Calculated properties

Task: estimate the mBJ result for ZrSb2O6F2 (P-3m1).
Answer: electron band mass 0.63 m0

Q: What does AM05 give for orthorhombic intermetallic Fe3Co3PdNi5 (Pmm2) (remark: doubtful: it includes the strain energy of another functional's geometry)?
A: The E_form is -0.02 eV per atom.

Q: What does SevenNet-0 (machine-learned potential) give for monoclinic CCsN5O2 (Cc)?
A: The Voigt–Reuss–Hill shear modulus is 3.76 GPa, the Hill-averaged Young's modulus is 10.16 GPa, the Poisson's ratio ν_H in the Hill approximation is 0.352, the polycrystalline longitudinal elastic wave velocity v_l is 2.620 km/s, the speed of sound (shear waves, polycrystal) is 1.252 km/s and the elastic-constant Debye temperature T_D is 157.1 K.

Q: What does DFT (PBEsol) give for tetragonal lithium aluminum sulfide (LiAlS2) (I-42d) (remark: without LO-TO splitting)?
A: The highest optical phonon frequency at Γ is 437 1/cm.

Task: estimate the mBEEF result for trigonal indium manganese gallium chloride (InMnGaCl6) (P312) (no spin).
Answer: E − E_FM (FM-initialized reference) 2927 meV per Mn atom

Task: estimate the r2SCAN meta-GGA result for CsTaAs2O8 (C2/m) (+1% biaxial strain in the (010) plane).
Answer: electron band mass 1.03 m0

Q: What does HSEsol give for tetragonal ordered CuIn0.5Ga0.5S2 (I-42m) (at 4.5 GPa)?
A: The calculated lowest direct band-gap energy E_dir is 1.595 eV.

Q: What does r2SCAN meta-GGA give for monoclinic ordered NbRhAs0.75P0.25 (Pm)?
A: The E_form is -0.75 eV per atom.

Q: What does r2SCAN meta-GGA give for rhombohedral holmium thallium selenide (HoTlSe2) (R-3m)?
A: The V/N is 28.9 A^3/atom.

Experiment gives GaMn3 (cubic D0_3, Fm-3m) a saturation moment per atom of 0.133 μB (film, 300 K, on V-buffered MgO, possible atomic disorder).
Task: estimate the HSE06 hybrid DFT result for cubic GaMn3 (Fm-3m).
Answer: net magnetic moment μ 1.01 μ_B/atom

Q: What does PBEsol+DMFT give for cubic indium nickel oxide (InNi7O12) (Im-3)?
A: The largest persistent d-electron local moment in the paramagnet is 1.117 μ_B and the maximum short-time (τ = 0) d-shell moment is 1.436 μ_B.

Q: What does MACE-MPA-0 (machine-learned potential) give for ScNb2O6 (P-1)?
A: The K_0 is 172 GPa.

Q: What does DFT (PBEsol) give for orthorhombic sodium zinc bromide (Na2ZnBr4) (Cmmm)?
A: The calculated band gap is 3.20 eV.

Task: estimate the r2SCAN meta-GGA result for Pd6CuAuIn2 (P-1) (+1.6% biaxial strain in the (001) plane).
Answer: DOS near E_F (about ±0.4 eV) 0.389 states/eV per atom, strain-induced change in total energy 6.327 meV/atom and mean in-plane normal stress in the tension-positive convention 3.801 GPa

Task: estimate the DFT (PBEsol) result for cubic cobalt nickel oxide (CoNi5O8) (F-43m) (-1% biaxial strain in the (111) plane) (remark: doubtful).
Answer: DOS near E_F (about ±0.4 eV) 0.468 states/eV per atom, spin polarization around the Fermi energy -76.38 %, largest atomic spin magnetic moment 2.213 μ_B, strain-induced change in total energy 1.896 meV/atom and mean in-plane normal stress in the tension-positive convention -3.100 GPa

Task: estimate the r2SCAN meta-GGA result for monoclinic intermetallic Fe2Ni3Pd4 (C2/m).
Answer: V/N 13.0 A^3/atom

Task: estimate the r2SCAN meta-GGA result for trigonal BaCuO6Se (P312) (on the lattice of BaCuTeO6).
Answer: mean nearest-neighbour (NN) spacing 1.934 Å and average distance from the Se site to its 6 nearest neighbors 1.812 Å

Q: What does DFT-LDA give for NaGaS2 (I-42d)?
A: The V/N is 21.9 A^3/atom.

Task: estimate the DFT (PBEsol) result for tetragonal uranium rhodium germanide (URh2Ge2) (I4/mmm).
Answer: E_form -0.52 eV per atom

Q: What does DFT (PBEsol) give for cubic intermetallic Mn2CoIn (F-43m) (remark: doubtful)?
A: The DOS near E_F (about ±0.2 eV) is 0.560 states/eV per atom, the avg. Fermi velocity v_F is 1.744 10⁵ m/s, the spin polarization around the Fermi energy is 17.44 % and the largest atomic spin magnetic moment is 3.088 μ_B.

Q: What does SCAN+rVV10 give for trirutile MgO6Ta2 (-1.5% biaxial strain in the (001) plane)?
A: The electron band mass is 1.41 m0.

Q: What does r2SCAN meta-GGA give for orthorhombic intermetallic MnFeNi4 (Pmmm)?
A: The DOS near E_F (about ±0.2 eV) is 0.769 states/eV per atom, the spin polarization around the Fermi energy is -53.54 % and the largest atomic spin magnetic moment is 3.393 μ_B.

When CO2 (Pa-3) is measured, the volume is 14.82 Å³/atom (150 K, diffraction).
Q: What does PET-OMAD-S+D3(BJ) (machine-learned potential) give for orthorhombic CO2 (Pbcn)?
A: The V/N is 15.0 A^3/atom.

Q: What does AM05 give for hexagonal P2SiZr6 (P-62m) (remark: doubtful: it includes the strain energy of another functional's geometry)?
A: The E_form is -1.02 eV per atom.